| compound | symmetry | system | functional | remark | result | observed |
|---|---|---|---|---|---|---|
| perovskite-type NbO₃Rb | Amm2, No. 38 | +1.2% uniaxial strain parallel to [001] | GW (G₀W₀@PBE) | - | calculated minimum direct band gap 4.548 eV | - |
| ordered Sn₀.₂₅Ge₀.₇₅Te | Cm, No. 8 | +2.4% isotropic strain within the (001) plane | MACE-MPA-0 (machine-learned potential) | - | atomic volume 30.5 Å3/atom | - |
| LiAgF2 | R-3m | - | DFT-PBEsol | - | calculated minimum direct band gap 2.959 eV | - |
| CMoNTi | P3m1, No. 156 | - | DFT-PBE | - | cell length a 2.935 angstrom; cell length c 11.05 angstrom; density 6.841 g/cm3; nearest-neighbor distance averaged over all atoms 2.161 angstrom | - |
| AuInO₂ | R3̄m, No. 166 | - | r2SCAN+rVV10 | - | compression modulus 145 GPa | - |
| ordered In₀.₅Ga₀.₅S₀.₅Se₀.₅ | R3m, No. 160 | -1.5% uniaxial strain parallel to [112̄0] | HSE06@PBE | - | calculated minimum direct band gap 1.697 eV | - |
| CoCu₃ | Cmmm, No. 65 | +3% strain along [100], no Poisson relaxation | DFT-PBE | - | magnetization M 0.33 μ_B/atom | - |
| SeTeW | P3m1, No. 156 | - | PBE+D3(BJ) | - | calculated bandgap energy 0.25 eV | - |
| ordered Cd₀.₃₇₅Zn₀.₆₂₅S | P3m1, No. 156 | - | DFT-PBE | - | hole effective mass (harmonic mean over directions) 0.566 m_e | - |
| orthorhombic tridymite (SiO2) | C2221 | -0.5% uniaxial strain along [100] | PBE0@PBE | - | calculated bandgap energy 8.11 eV | unstrained SiO2 (quartz, P3121): band gap 9.0 eV (approximate) |
| 2H-AsGa | - | - | GFN1-xTB (tight binding) | - | atomic volume 24.1 Å3/atom | AsGa (F-43m): volume 22.59 Å³/atom (diffraction) |
| N₂SrZr | R3̄m, No. 166 | - | DFT (LDA) | without LO-TO splitting | ω_max(Γ) 599 cm⁻¹ | - |